First-principles data

With PBEsol, we obtain for Cd substituting for Ge (site 2 of 2) in 4H-Ge in P63/mmc (1 in 72) (remark: doubtful) a ΔE_sub of 1.13 eV. Measurements on CdSe0.8Te0.2 (alloy, P63mc) find a band gap of 1.56 eV (film, optical absorption). With HSE03, we obtain for the (100) tetragonal Cd5Se4Te surface in I-4, no. 82 (film thickness 19.5 Å) a calculated E_g (direct) of 1.264 eV. Calculations on In substituting for Sn in Cs2SnHgBr6 in Fm-3m (1 in 4) with r2SCAN (remark: doubtful: the k-mesh, or the interpolation on it, may be too coarse) yield a ΔE_sub of -0.73 eV. Calculations on orthorhombic Y2CrFe3Co2C2 in Fmmm, no. 69 with PBEsol yield a magnetic moment per atom of 0.44 μB per atom. Calculations on a neutral vacancy on the selenium sublattice (site 6 of 6) in monoclinic MgCd2Se3 in Cm, no. 8 (supercell size: 24 atoms) with HSE06 yield a calculated widest band gap in the vicinity of the Fermi level of 1.834 eV and a calculated energy separation between the highest filled and lowest empty states of 1.834 eV. Calculations on Co17Sb in Amm2 (close pair) with r2SCAN yield a density of states N(E) averaged over approximately E_F ± 0.4 eV of 0.827 states/eV per atom, a spin polarization near the Fermi level of -63.99 %, a total spin moment per cell of 58.57 μ_B, a maximum local spin moment of 1.915 μ_B and a pair interaction energy (negative = attractive) of 0.587 eV. With HISS, we obtain for the (100) surface of CdZn4S4Se in I-4m2 (7.8 Å film) a calculated bandgap of 3.50 eV. Calculations on Tl2ZnF4 in I4/mmm with PBEsol yield a hole effective mass m_h* harmonically averaged over directions of 1.595 mₑ, a c11 of 75.95 GPa, a c12 of 31.74 GPa, a c13 of 30.75 GPa and a c33 of 60.32 GPa. With PBEsol, we obtain for nitrogen replacing carbon (next to 3 Nb and 3 V) in trigonal TaNb4VC3 in P3m1, no. 156 (1 out of 12) a ΔE_sub of -1.53 eV. With r2SCAN, we obtain for the (100) surface of HfPt7 in I4/mmm (9.9 Å film) an E_vac − E_F of 5.17 eV. Calculations on a (10-10) film of Nb2Co3Sn (about 9 Å thick (on the ordered crystal's own axes), with Rh for the outermost Co) with r2SCAN yield a density of states N(E) averaged over approximately E_F ± 0.2 eV of 1.149 states/eV per atom. With HSE06, we obtain for a neutral vacancy on the silver sublattice in rhombohedral Ag6TeO8 in R-3, no. 148 (30-atom host supercell, chemical potentials taken from the elemental phases) (remark: doubtful: it includes the strain energy of another functional's geometry) a formation enthalpy of 0.53 eV. Calculations on antimony replacing bismuth in cubic Pd3Bi2S2 in I213, no. 199 (1 out of 8) with r2SCAN+SOC yield a density of states N(E) averaged over approximately E_F ± 0.4 eV of 0.300 states/eV per atom. With optB88-vdW, we obtain for the (10-10) rhombohedral ScHfP2 surface in R-3m, no. 166 (film thickness 6.4 Å) an E_vac − E_F of 4.29 eV. With r2SCAN+rVV10, we obtain for tin replacing ruthenium in B20 RuGe (1 out of 16) a total spin moment per cell of 2 μ_B and a maximum local spin moment of 0.340 μ_B. With HSE12, we obtain for tetragonal BaSn2Ge2 in I4/mmm, no. 139 a density of states N(E) averaged over approximately E_F ± 0.4 eV of 0.305 states/eV per atom.